Calculated properties

With PET-MAD-S 1.6 (machine-learned potential), we obtain for ordered PbCd₀.₅Zn₀.₅Se₂ [Pm] (P = 2 GPa) a cell volume per atom of 29 A^3/atom. Calculations on intermetallic TaW₆Ru [P4/mmm] with HSE12s yield a cell volume per atom of 16 A^3/atom. In the lab, PtMo3 (Pm-3n) at ambient pressure shows a volume of 15.50 Å³/atom (diffraction). Calculations on A15 PtMo₃ (P = 20 GPa) with PET-MAD-S 1.6 (machine-learned potential) yield a cell volume per atom of 14 A^3/atom. With r2SCAN, we obtain for Y3PS2 [C2/m] (Immm order) a cell volume per atom of 22 A^3/atom. When MnSO4 (Cmcm) is measured, the volume is 12.09 Å³/atom (diffraction). With SevenNet-0 (machine-learned potential), we obtain for manganous sulfate [C2/c] (remark: not the ground state) a cell volume per atom of 14 A^3/atom. Calculations on Pt₂SnS₃Se₃ [P3m1] ((0001)-plane biaxial strain: -2.4%) with PET-OMat-S+D3(BJ) (machine-learned potential) (remark: doubtful: it relaxed to a cell whose proportions differ from the given one's by over 8%) yield a cell volume per atom of 20 A^3/atom. As measured, UNiGa5 (P4/mmm) has a volume of 17.32 Å³/atom (diffraction). Calculations on UNiGa5 [P4/mmm] with PBEsol (remark: not the ground state) yield a cell volume per atom of 17 A^3/atom. When Li3SbO4 (P2/c) is measured, the volume is 9.49 Å³/atom (293 K, diffraction). Calculations on lithium orthoantimonate [I4/mmm] with HSE06 yield a cell volume per atom of 9 A^3/atom. With r2SCAN, we obtain for ScPt6Cd [P4/mmm] a cell volume per atom of 16 A^3/atom. With r2SCAN+rVV10, we obtain for CdGeMg₂O₄ [Pmm2] a cell volume per atom of 13 A^3/atom. With PBEsol, we obtain for intermetallic Sc₄FePt [P4/mmm] a cell volume per atom of 19 A^3/atom. With PET-MAD-S 1.6+D3(BJ) (machine-learned potential), we obtain for Ca₃SbBrCl₂ [P4/mmm] a cell volume per atom of 30 A^3/atom.